First-principles data

WC gives Cr$_2$Cl$_5$ (#15) (remark: doubtful: it includes the strain energy of another functional's geometry) an enthalpy of formation of -0.94 eV/atom.
r²SCAN+D3(BJ) predicts that AsCl$_3$ (#19) (-2% uniaxial strain along [001]) has a unit-cell parameter a of 4.184 Å, a cell length b of 9.432 Å, a lattice parameter c of 11.10 Å, a density of 2.750 g/cm³, an avg. NN distance r$_{NN}$ of 2.190 Å and a shortest Cl nearest-neighbour distance of 2.186 Å. Measurements on AsCl3 (P212121) find a = 4.296 Å (221 K, X-ray diffraction, on the paper's own axes).
LDA+SOC predicts that alpha-ThSi2-type SrSi$_2$ has an average DOS within approximately ±0.2 eV of the Fermi level of 0.287 states/eV per atom.
PBE+D3(BJ) gives Mo2NbReS8 (P3m1, trigonal) a magnetization M of 0.03 μB/atom.
PBE+D3(BJ) predicts that InGaSSe (#187) (at 2 GPa) has a V/N of 24.0 Å3/atom.
revPBE predicts that CoPt$_2$Ni (#47) (+1.5% biaxial strain in the (100) plane) has a magnetization M of 0.83 μB/atom.
DFT-PBE gives BiCrO$_3$ (#155) (-2% uniaxial strain along [0001]) a magnetization M of 0.60 μB/atom. As measured, unstrained BiCrO3 (C2/c) has a saturation moment per atom of 0.01 μB (in a saturating field, approximate weak net moment of antiferromagnet, below 120 K).
rev-vdW-DF2 predicts that ScBN2 (Amm2) (on the lattice of AlBN2) has a calculated band gap of 0.54 eV.
GLLB-SC predicts that InGa$_2$P$_3$ (#156) (+1.5% biaxial strain in the (0001) plane, other dimensions held) has a harmonic average of the effective mass of holes over crystal directions of 0.233 m₀.
PBE+D3(BJ) gives Be$_2$BiBr (#156) a V/N of 22.7 Å3/atom.
DFT-PBEsol predicts that an atomically thin sheet of NiTe (on the lattice of CuTe) has an avg. NN distance r$_{NN}$ of 2.498 Å, a geometric thickness (center to center of the outermost atoms) of 3.529 Å and a mean bond length between the Ni site and its 8 nearest neighbours of 2.550 Å.
DFT-PBEsol predicts that Ga$_3$AlO$_6$ (#8) (+2.4% uniaxial strain along [100]) has a unit-cell parameter a of 12.44 Å, a cell length b of 2.987 Å, a lattice parameter c of 5.729 Å, a density of 5.339 g/cm³, an avg. NN distance r$_{NN}$ of 1.861 Å and a shortest Ga nearest-neighbour distance of 1.834 Å.
DFT-PBE predicts that Ga2NP (Pmc21) has a Voigt–Reuss–Hill shear modulus of 66.10 GPa, a Young's modulus (Voigt–Reuss–Hill average) of 164.8 GPa, a ν$_H$ of 0.246, a Vickers hardness predicted by an empirical model of 9.981 GPa, a longitudinal sound speed in the polycrystalline material of 6.383 km/s and a transverse sound velocity v$_t$ of the polycrystalline aggregate of 3.704 km/s.
DFT-PBEsol gives Pb$_2$ZrTiO$_6$ (#99) (+0.75% uniaxial strain along [100]) (remark: doubtful) an effective mass of electrons of 0.84 m₀.
EAM (force field) gives PtCu$_4$Al$_2$ (#160) a Voigt–Reuss–Hill shear modulus of 31.13 GPa, a Young's modulus (Voigt–Reuss–Hill average) of 84.41 GPa, a c$_{11}$ of 147.4 GPa, a c$_{12}$ of 77.64 GPa, a c$_{13}$ of 63.70 GPa and a c$_{33}$ of 173.8 GPa.
DFT-PBE predicts that VO$_2$ (#205) (at 8 GPa) has a V/N of 9.0 Å3/atom. In experiments on VO2 (P21/c) at ambient pressure, the volume is 9.84 Å³/atom (diffraction).
DFT-PBEsol predicts that In2PSb (R3m) (remark: without LO-TO splitting) has an ω$_{max}$(Γ) of 304 1/cm.
DFT-PBE gives Cd$_4$ZnS$_2$Te$_3$ (#160) an enthalpy of formation of -0.49 eV/atom.
DFT-PBE gives Ga6Al2NP7 (Pm) (-1.6% biaxial strain in the (100) plane) an effective mass of electrons of 0.17 m₀.
PET-OMat-S (machine-learned potential) gives cubic SrVO3 (Pm-3m) a Voigt–Reuss–Hill shear modulus of 74.60 GPa, a Young's modulus (Voigt–Reuss–Hill average) of 194.1 GPa, a c$_{11}$ of 231.8 GPa, a c$_{12}$ of 128.0 GPa, a c$_{44}$ of 95.14 GPa and a ν$_H$ of 0.301. As measured, it has a shear modulus of 90 GPa and a Young's modulus of 224 GPa.
DFT (r2SCAN) gives Ti2YScO6 (P3m1) a V/N of 11.2 Å3/atom.
DFT-PBEsol gives In$_2$GaS$_3$ (#164) (remark: doubtful) an average DOS within approximately ±0.2 eV of the Fermi level of 0.365 states/eV per atom.
GFN1-xTB (tight binding) predicts that InAlP$_2$ (#115) (-1% uniaxial strain along [110]) has a softest optical mode frequency at q = 0 (negative if unstable) of 66.32 1/cm.
MACE-MPA-0 (machine-learned potential) predicts that AgGaSeTe (#9) (+1.2% biaxial strain in the (001) plane) has a strain energy E$_s$ of 0.957 meV atom⁻¹ and an average in-plane stress (tensile positive) of 0.442 GPa.
DFT-PBE gives SnGe$_2$N$_4$ (#74) (-1% biaxial strain in the (001) plane) a harmonic average of the effective mass of holes over crystal directions of 0.722 m₀.
PET-MAD-S 1.6 (machine-learned potential) predicts that ZrTiO$_4$ (#65) (+1% biaxial strain in the (001) plane) has a strain energy E$_s$ of 2.565 meV atom⁻¹ and an average in-plane stress (tensile positive) of 3.492 GPa.
PBE+U gives SrVCr$_2$O$_7$ (#59) an enthalpy of formation of -2.33 eV/atom.
DFT-PBEsol gives beta-GaAlO$_3$ (-1% biaxial strain in the (001) plane) a unit-cell parameter a of 11.99 Å, a cell length b of 2.970 Å, a lattice parameter c of 5.752 Å, a density of 4.826 g/cm³, an avg. NN distance r$_{NN}$ of 1.805 Å and a shortest O nearest-neighbour distance of 1.763 Å.
DFT (r2SCAN) gives Hf2ZrVO8 (Cmmm) (-1.2% biaxial strain in the (001) plane) a unit-cell parameter a of 6.607 Å, a cell length b of 6.646 Å, a lattice parameter c of 6.386 Å, a density of 7.427 g/cm³, an avg. NN distance r$_{NN}$ of 1.989 Å and a shortest Zr nearest-neighbour distance of 2.045 Å.
SevenNet-l3i5 (machine-learned potential) predicts that Ni$_3$SSe$_2$ (#156) (remark: without LO-TO splitting) has an ω$_{max}$(Γ) of 358 1/cm.
SevenNet-l3i5 (machine-learned potential) predicts that MgMnTe$_2$ (#8) has a Voigt–Reuss–Hill shear modulus of 13.12 GPa, a Young's modulus (Voigt–Reuss–Hill average) of 35.04 GPa, a ν$_H$ of 0.335, a longitudinal sound speed in the polycrystalline material of 3.576 km/s, a transverse sound velocity v$_t$ of the polycrystalline aggregate of 1.780 km/s and a Debye temperature from elastic wave velocities of 184.4 K.
DFT-PBE predicts that ZrSi$_2$C$_2$Sn (#44) (on the lattice of GeSi2C2Sn) has an average DOS within approximately ±0.2 eV of the Fermi level of 0.585 states/eV per atom.